DFT results

Task: estimate the TASK result for Li2CdGeO4 (Pmn21).
Answer: calculated band gap 4.21 eV

Task: estimate the HSE result for BaAg2O2 (I41/amd).
Answer: calculated band gap 3.09 eV

Task: estimate the r²SCAN result for Ba3(BO3)As (P63/mmc).
Answer: calculated band gap 1.82 eV

Task: estimate the HSE result for Zn2TiON2 (P63mc).
Answer: calculated band gap 3.55 eV

Task: estimate the DD-RSH-CAM with spin-orbit coupling result for BiAl2S4 (P4/nnc).
Answer: calculated band gap 2.88 eV

Q: What does r²SCAN give for LaRhAuGe2 (P4/nmm)?
A: The calculated band gap is 0.00 eV.

Task: estimate the HSE result for CuGa3P2Se2 (P-4m2).
Answer: calculated band gap 1.62 eV

Q: What does HSE give for Sr2Mn2O5 (Pbam)?
A: The calculated band gap is 3.14 eV.

Task: estimate the DD-RSH-CAM with spin-orbit coupling result for Hg2GeSe4 (I-4).
Answer: calculated band gap 1.31 eV
As measured, Hg2GeSe4 (I-4) has a band gap of 1.17 eV (powder, UV-vis diffuse reflectance).

Task: estimate the HSEsol result for chalcopyrite CdSiAs2 (I-42d).
Answer: calculated band gap 1.54 eV
In experiments on it, the band gap is 1.6 eV.

Task: estimate the HSE result for CsYTe4 (P4/nbm).
Answer: calculated band gap 0.70 eV

Task: estimate the HSE result for Y3BiO7 (Cmcm).
Answer: calculated band gap 2.88 eV